Computed values

crystal, space group, system, theory, remark, result, observed
triclinic MnSc2S2Se2, P1, -, LDA+U, -, largest spin moment on one atom 4.483 μB, -
tetragonal Li2MnSnSe4, I-4, -1.5% biaxial strain in the (001) plane, PBEsol+U+SOC, -, "largest spin moment on one atom 4.564 μB; largest orbital moment on one atom, in size 0.006 μB", -
rhombohedral MgMnC2O6, R-3, -0.5% biaxial strain in the (10-10) plane, r²SCAN, -, "largest spin moment on one atom 4.447 μB; energy relative to the unstrained cell 0.314 meV/atom; mean in-plane stress, positive in tension -1.041 GPa", -
OsHBr6, C2/m, -, DFT-LDA, -, largest spin moment on one atom 1.325 μB, -
NaMnCl3, R-3, +3% biaxial strain in the (11-20) plane, DFT-LDA, -, largest spin moment on one atom 4.612 μB, -
rhombohedral Ba2LaRuO6, R-3, +1% uniaxial strain along [11-20], mTASK, not the ground state, largest spin moment on one atom 2.243 μB, "unstrained Ba2LaRuO6 (P-1): ordered moment = 1.96 μB (powder, for Ru, neutron diffraction)"
RbFeS2, C2/c, on the lattice of RbFeSe2, GAM, -, largest spin moment on one atom 3.403 μB, -
monoclinic Mg3VO4, P2/c, "-3.6% biaxial strain in the (100) plane, other dimensions held", GGA-PBEsol, -, "largest spin moment on one atom 1.827 μB; mean in-plane stress, positive in tension -16.86 GPa", -
tetragonal CaRuO4, I41/a, +0.5% biaxial strain in the (001) plane, PBEsol+SOC, -, "largest spin moment on one atom 0.968 μB; largest orbital moment on one atom, in size 0.052 μB", -
orthorhombic CsRb3Ni2O4, Amm2, -, HSE, -, largest spin moment on one atom 1.463 μB, -
fluorite-type chromium dioxide, -, -, GGA-PBEsol, -, largest spin moment on one atom 2.147 μB, -
tetragonal Cs2MoOBr5, I4mm, +1.5% biaxial strain in the (001) plane, GGA-PBEsol, -, "largest spin moment on one atom 0.437 μB; energy relative to the unstrained cell 0.653 meV/atom; mean in-plane stress, positive in tension 0.203 GPa", -
CaInVF6, P312, -2.25% uniaxial strain along [0001], r2SCAN+rVV10, -, largest spin moment on one atom 1.647 μB, -
cubic TiIn6, Fm-3m, on the lattice of ZrIn6, r2SCAN+D3(BJ)-ATM, doubtful, largest spin moment on one atom 0.350 μB, -
monoclinic Rb4IrO4, C2/m, -, SCAN+rVV10, -, largest spin moment on one atom 1.645 μB, -
MoN2F4, P-1, +1.6% uniaxial strain along [100], rMS-RPBEl, -, largest spin moment on one atom 1.745 μB, -